Computed values

At the rSCAN level, Ni3PdSi4 (Pm) shows an average DOS within approximately ±0.2 eV of the Fermi level of 0.261 states/eV per atom. According to r²SCAN+D3(BJ), germanium carbide (GeC) (P-6m2) has an average DOS within approximately ±0.2 eV of the Fermi level of 0.346 states/eV per atom, an average v_F of 10.45 10⁵ m/s and a relative total energy (P63/mmc phase taken as zero) of 804.6 meV/atom. According to PBEsol, Bi2PbHg (P4/mmm) has an average DOS within approximately ±0.2 eV of the Fermi level of 0.527 states/eV per atom and an average v_F of 9.798 10⁵ m/s. At the LDA level, ZrSSe (P-3m1) (remark: doubtful) shows an average DOS within approximately ±0.2 eV of the Fermi level of 0.282 states/eV per atom. At the PBE level, GaInNAs (P3m1) shows an average DOS within approximately ±0.2 eV of the Fermi level of 0.108 states/eV per atom. At the WC level, ordered Sn0.5Ge0.5 (P6_3/mmc) shows an average DOS within approximately ±0.2 eV of the Fermi level of 0.470 states/eV per atom, an average v_F of 10.36 10⁵ m/s, a shear modulus (VRH average) of 15.18 GPa, an E_Hill of 41.78 GPa, a relative total energy (P-3m1 phase taken as zero) of 24.56 meV/atom and a Poisson's ratio ν_H in the Hill approximation of 0.376. At the LDA level, CdAl (R-3m) shows an average DOS within approximately ±0.2 eV of the Fermi level of 0.319 states/eV per atom. According to LDA, SnPd3 (P-6m2) (remark: doubtful) has an average DOS within approximately ±0.2 eV of the Fermi level of 0.707 states/eV per atom. According to r²SCAN+D4, Al3B2P3Sb2 (R3m) (at 4 GPa) has an average DOS within approximately ±0.2 eV of the Fermi level of 0.105 states/eV per atom. At the LDA level, aluminum (Al) shows an average DOS within approximately ±0.2 eV of the Fermi level of 0.386 states/eV per atom, an average v_F of 15.02 10⁵ m/s, a shear modulus (VRH average) of 34.53 GPa, an E_Hill of 91.21 GPa, a stiffness matrix element C11 of 124.8 GPa and a stiffness matrix element C12 of 64.88 GPa. Experimentally, Al (Fm-3m) has a shear modulus of 25 GPa, a Young's modulus of 71 GPa (in tension), a C11 of 106.8 GPa (single crystal, 298 K, adiabatic) and a C12 of 60.41 GPa (single crystal, 300 K). At the BLYP level, delta-titanium dihydride (Fm-3m) (under 3 GPa pressure) shows an average DOS within approximately ±0.2 eV of the Fermi level of 0.612 states/eV per atom and an average v_F of 1.847 10⁵ m/s. According to r2SCAN, InAu2Ca (Fm-3m) (lattice fixed to that of YAu2In) has an average DOS within approximately ±0.2 eV of the Fermi level of 0.348 states/eV per atom and an average v_F of 10.45 10⁵ m/s. At the MS2 level, tellurium (Te) (C2/m) (remark: doubtful) shows an average DOS within approximately ±0.2 eV of the Fermi level of 0.166 states/eV per atom. According to LDA, NiCoFe2 (Cmcm) (lattice fixed to that of Fe2CoPd) has an average DOS within approximately ±0.2 eV of the Fermi level of 0.995 states/eV per atom, a spin polarisation near the Fermi level of -67.93 % and a largest atomic spin magnetic moment of 2.746 μB. At the r2SCAN level, CuAgPd2 (Fm-3m) (remark: doubtful) shows an average DOS within approximately ±0.2 eV of the Fermi level of 0.398 states/eV per atom. At the r²SCAN+rVV10 level, AlAg (Cmmm) (on the lattice of IrAg) shows an average DOS within approximately ±0.2 eV of the Fermi level of 0.283 states/eV per atom and an average v_F of 10.93 10⁵ m/s. According to LDA, epsilon-Ti2N (P42/mnm) (+3% uniaxial strain along [100], other dimensions held) has an average DOS within approximately ±0.2 eV of the Fermi level of 0.486 states/eV per atom, an elastic strain energy of 11.12 meV/atom and a uniaxial stress (+ tensile, − compressive) of 9.785 GPa. At the PBEsol level, KNaTa2S6 (P4/mmm) (at 8 GPa) (remark: doubtful) shows an average DOS within approximately ±0.2 eV of the Fermi level of 0.287 states/eV per atom. At the PW91 level, CuCo2Hf (P3m1) shows an average DOS within approximately ±0.2 eV of the Fermi level of 0.866 states/eV per atom, an average v_F of 2.826 10⁵ m/s, a spin polarisation near the Fermi level of -44.73 % and a largest atomic spin magnetic moment of 1.711 μB. At the PBE level, AgCuCo2 (P3m1) shows an average DOS within approximately ±0.2 eV of the Fermi level of 0.586 states/eV per atom, a largest atomic spin magnetic moment of 1.719 μB, a polarization-averaged intraband plasma energy of 6.255 eV, a ħω_p,ab of 6.615 eV, an unscreened plasma frequency along c of 5.463 eV and an orientationally averaged ρλ figure of merit of 9.038 10⁻¹⁶ Ω m². According to LDA, CdHgSb (F-43m) (lattice fixed to that of AgCdSb) has an average DOS within approximately ±0.2 eV of the Fermi level of 0.416 states/eV per atom and an average v_F of 10.45 10⁵ m/s. According to WC, CuAg3Co2 (P2/m) has an average DOS within approximately ±0.2 eV of the Fermi level of 0.900 states/eV per atom, a spin polarisation near the Fermi level of -66.40 % and a largest atomic spin magnetic moment of 1.686 μB. At the r2SCAN level, InCo2Sb (P2_1) (-0.75% axial strain in the [001] direction) (remark: doubtful: the average over energy may be far from the value at the Fermi level itself, and can even change the other way) shows an average DOS within approximately ±0.2 eV of the Fermi level of 0.563 states/eV per atom. According to PBE, TaHfC2 (R-3m) has an average DOS within approximately ±0.2 eV of the Fermi level of 0.227 states/eV per atom.